Q: What does DFT-PBE give for ordered Mg0.5Zn0.5O (Pm) ((010) in-plane biaxial strain of -1%)?
A: The CBM effective mass is 0.27 m₀.

Q: What does DFT-PBE give for Mg4Hf2SnSiN8 (P1)?
A: The CBM effective mass is 0.37 m₀.

Q: What does DFT-PBEsol give for fluorite-type CoSi2 (Fm-3m) ([111] axis strained uniaxially by +0.5%)?
A: The near-Fermi-level density of states (DOS, window half-width ≈ 0.2 eV) is 0.338 states/eV per atom, the ⟨v_F⟩ is 7.595 10⁵ m/s, the energy relative to the unstrained structure is 0.258 meV/atom and the σ (uniaxial, tension positive) is 1.296 GPa.

Task: estimate the DFT-PBE result for ordered Hf0.5Zr0.5O2 (P-4m2) ((001) in-plane biaxial strain of -0.8%).
Answer: cell volume per atom 11 A^3/atom

Q: What does DFT-r2SCAN give for BiInSb2Te6 (R3m) (at 0.5 GPa)?
A: The density of states at the Fermi level is 0.013 states/eV per atom.

Task: estimate the PET-MAD-S 1.6 (machine-learned potential) result for Al3As2Bi (P3m1) (on the lattice of Al3As2Sb).
Answer: lowest zone-center optical phonon frequency (negative if imaginary) 45.84 cm^-1

Task: estimate the rev-vdW-DF2 result for molybdite (MoO3).
Answer: CBM effective mass 0.94 m₀

Task: estimate the DFT-r2SCAN result for Ag6InSi (P4/mmm) (+1.5% biaxial strain in the (001) plane).
Answer: out-of-plane strain ε_⊥ for the (001) orientation -2.139 %

Q: What does DFT-PBE give for Cd2ZnCl6 (P-3m1) (+3% uniaxial strain along [11-20])?
A: The CBM effective mass is 0.72 m₀.

Q: What does DFT (LDA) give for GeBiSbS4 (I-4m2)?
A: The cell volume per atom is 23 A^3/atom.

Task: estimate the DFT-r2SCAN result for SnSeO5 (Pnma) (remark: doubtful).
Answer: hole effective mass (harmonic mean over directions) 1.605 m₀

Q: What does DFT-PBE give for NiAs2 (Pa-3) (in the unit cell of PtAs2) (remark: without LO-TO splitting)?
A: The maximum zone-center phonon frequency (no LO-TO splitting) is 212 cm^-1.

In the lab, Mn2TiO4 (α, P4122) shows an ordered moment of 4.9 μB (for Mn, Mn I site, neutron diffraction).
Q: What does WC give for Mn2TiO4 spinel (Fd-3m) (remark: not the ground state)?
A: The maximum local spin moment is 4.394 μ_B.

Task: estimate the DFT (LDA) result for SnZnO2 (P4mm).
Answer: near-Fermi-level density of states (DOS, window half-width ≈ 0.4 eV) 0.165 states/eV per atom

Task: estimate the DFT-PBE result for K2Pb2CS (P3m1).
Answer: cell volume per atom 29 A^3/atom

In experiments on ZnS (16-layer polytype, P63mc), the volume is 19.78 Å³/atom (diffraction).
Task: estimate the PBE+D3 result for 6H-ZnS (P63mc) (P63mc starting geometry (form 2)).
Answer: cell volume per atom 20 A^3/atom

Task: estimate the DFT-PBEsol result for Na3CuO3 (P42/mnm) ((110) in-plane biaxial strain of +1.5%) (remark: doubtful).
Answer: hole effective mass (harmonic mean over directions) 7.369 m₀

Task: estimate the DFT-PBEsol result for Au3NiCu4Sn4 (Amm2).
Answer: near-Fermi-level density of states (DOS, window half-width ≈ 0.4 eV) 0.332 states/eV per atom

Q: What does DFT-PBE give for ordered Sn0.5Ge0.5Te (Pm) ((001) in-plane biaxial strain of +1%)?
A: The first-shell Ge bond distance (max.) is 2.887 Å and the out-of-plane strain ε_⊥ for the (001) orientation is -0.107 %.

Q: What does DFT-r2SCAN give for CsNaMgSe2 (P-4m2)?
A: The formation energy is -1.0 eV per atom.

Task: estimate the PET-OMAD-S+D3(BJ) (machine-learned potential) result for AgInCl4 (C2/m) ((100) in-plane biaxial strain of +1.5%).
Answer: energy relative to the unstrained structure 2.132 meV/atom and average of the two in-plane principal stresses (tension taken as positive) 0.945 GPa

Task: estimate the DFT-PBEsol result for a free-standing 2D crystal of AlIn4GaTe3Se3 (biaxial strain ε_∥ = -1.5%) (remark: doubtful).
Answer: electron affinity χ 3.7 eV

Task: estimate the DFT-PBEsol result for LaYAl2O6 (I-42m) (at a pressure of 4 GPa).
Answer: theoretical E_g^dir 3.616 eV

Task: estimate the DFT-PBEsol result for Ag2InGaO4 (P2/m).
Answer: cell volume per atom 13 A^3/atom

Q: What does DFT-r2SCAN give for CsCl-type RhMg?
A: The incompressibility is 130 GPa.

Q: What does DFT-r2SCAN give for FeAs (F-43m)?
A: The near-Fermi-level density of states (DOS, window half-width ≈ 0.2 eV) is 0.714 states/eV per atom and the ⟨v_F⟩ is 3.710 10⁵ m/s.

Q: What does Stillinger-Weber (force field) give for Cd2Zn3Se4Te (Imm2) (+3% biaxial strain in the (001) plane)?
A: The energy relative to the unstrained structure is 12.94 meV/atom and the average of the two in-plane principal stresses (tension taken as positive) is 2.586 GPa.

Q: What does DFT-PBE give for TiNbCSi (R3m)?
A: The formation energy is -0.6 eV per atom.

Task: estimate the DFT-PBE result for ZrTiMo4N6 (P-3m1).
Answer: cell volume per atom 10 A^3/atom

Task: estimate the DFT-PBEsol result for Cd2BiCl (P-6m2).
Answer: lowest zone-center optical phonon frequency (negative if imaginary) -39.54 cm^-1

Task: estimate the DFT-PBEsol result for Ca2TiPtO6 (C2/m) (-1% biaxial strain in the (010) plane).
Answer: hole effective mass (harmonic mean over directions) 2.707 m₀, energy relative to the unstrained structure 3.093 meV/atom and average of the two in-plane principal stresses (tension taken as positive) -4.121 GPa

Task: estimate the PET-OMAD-S (machine-learned potential) result for TiRuAgAl (F-43m).
Answer: incompressibility 166 GPa